Calculated properties

AgF2 in P4_12_12
functional: HSE06
calculated band gap: 2.66 eV
experiment: AgF2 (alpha-AgF2, Pbca): band gap = 2.2 eV (ceramic, spectroscopic ellipsometry)

CsCuO2 in Cmcm
functional: r2SCAN+U
volume: 21.9 Å³/atom
experiment: volume = 21.59 Å³/atom (diffraction)

CrIBr2 in P1
functional: r2SCAN+rVV10
volume: 29.4 Å³/atom

K2Ti3F12 in I4mm
functional: r2SCAN+U
largest atomic moment: 0.67 μB
magnetisation: 0.00 T
lead of parallel spins over the best other order: -17 meV per magnetic atom

AlNbSe4Br4 in P-1
functional: r2SCAN+D4
formation energy: -0.89 eV/atom

SrPd2Zn2 in I4/mmm
functional: r2SCAN+rVV10
volume: 19.6 Å³/atom

K2Al2Ti3O10 in C2/m
functional: r2SCAN+rVV10
shear modulus: 58 GPa
Young's modulus: 144 GPa

NiH in Pm-3m
functional: r²SCAN
largest atomic moment: 0.31 μB
magnetisation: 0.23 T
size of the spin polarisation at Fermi level: 61 %
lead of parallel spins over the best other order: 14 meV per magnetic atom

HAsOI2 in P-1
functional: HSE06
calculated least direct gap: 2.95 eV

Li2VI4 in Cmmm
functional: HSE06
calculated band gap: 3.82 eV

CrNiRh in Cmcm
functional: r²SCAN
net magnetic moment: 0.00 μB/atom

RbAgS in P63/mmc
functional: r2SCAN+rVV10
net magnetic moment: 0.00 μB/atom

ScZrZn2 in Fm-3m
functional: GGA-PBE
calculated band gap: 0.00 eV

BaAu2O4 in I4_1/a
functional: r2SCAN+rVV10
shear modulus: 34 GPa
Young's modulus: 91 GPa

Hg2PdI6 in P-1
functional: vdW-DF3-opt2
formation energy: -0.20 eV/atom

LiIO4 in Pnc2
functional: r²SCAN
net magnetic moment: 0.00 μB/atom